Calculated properties

SnCd2Hg2Se5 (tin cadmium mercury selenide) (space group I-4m2)
functional: r2SCAN meta-GGA
remark: without LO-TO splitting
maximum zone-center phonon frequency (no LO-TO splitting): 179 cm⁻¹

Mo6IrPt intermetallic (space group Pm-3)
functional: PET-OMAD-S (machine-learned potential)
cell volume per atom: 15 Å3/atom

TlSe-type thallium indium ditelluride
functional: DFT (PBEsol)
cell length a: 8.405 Å
unit-cell edge length c: 7.132 Å
density: 7.573 g/cc
average nearest-neighbor distance: 3.008 Å
experiment: a = 8.478, c = 7.186 Å (diffraction)

hafnium(IV) nitride (Hf3N4) (space group Fd-3m)
functional: r2SCAN meta-GGA
density: 10.72 g/cc
average nearest-neighbor distance: 2.106 Å
cell length a: 9.016 Å
minimum distance from Hf to any other atom: 2.074 Å
experiment: Hf3N4 (cubic (c-Hf3N4), I-43d): density 13.06 g/cm³